DFT-PBEsol run on In2PbMnCl6 (R-3) finished: magnetization M = 0.50 μ_B/atom
DFT-HSE06 run on In4GaPSb4 (R3m) finished: E_form = -0.17 eV/atom
DFT-PBEsol run on Ti4MoCo (Cmmm) finished: near-Fermi-level density of states (DOS, window half-width ≈ 0.2 eV) = 1.377 states/eV per atom, polycrystalline shear modulus in the Voigt-Reuss-Hill approximation = 55.47 GPa, Young's modulus E in the Hill approximation = 148.4 GPa, VRH Poisson's ratio = 0.338, longitudinal sound velocity vl (polycrystalline) = 5.896 km/s, transverse sound velocity vt of the polycrystalline aggregate = 2.920 km/s
r2SCAN+rVV10 run on Nb3Ru2Mo2 (R-3m) finished: near-Fermi-level density of states (DOS, window half-width ≈ 0.2 eV) = 0.865 states/eV per atom
DFT (LDA) run on SrPdCuZn (R3m) finished: near-Fermi-level density of states (DOS, window half-width ≈ 0.2 eV) = 0.415 states/eV per atom, avg. Fermi velocity vF = 6.702 10⁵ m/s
DFT (LDA) run on C4Cl4S3 (P-1), -1.5% biaxial strain parallel to (001) finished: calculated energy gap = 1.67 eV
PET-OMAD-S (machine-learned potential) run on Cu2CdSiS4 (I-42m) finished: E_form = -0.55 eV/atom
DFT-PBEsol run on Mg3ZnSeTe3 (P3m1) finished: E_form = -0.79 eV/atom
DFT-HSE06 run on Li2HPS4 (P1) finished: E_form = -0.73 eV/atom
MACE-MPA-0 (machine-learned potential) run on TaVCo6 (Pmm2) finished: volume per atom = 11.7 Å3/atom
DFT-HSE06 run on In2CaGe (Fm-3m) (remark: doubtful: the cell is unstable against strain in DFT) finished: C11 = 27.56 GPa, C12 = 46.22 GPa, C44 = 9.08 GPa
PBEsol+D3(BJ) run on orthorhombic AgAlO2 finished: calculated energy gap = 0.77 eV [measured: band gap = 2.95 eV (powder)]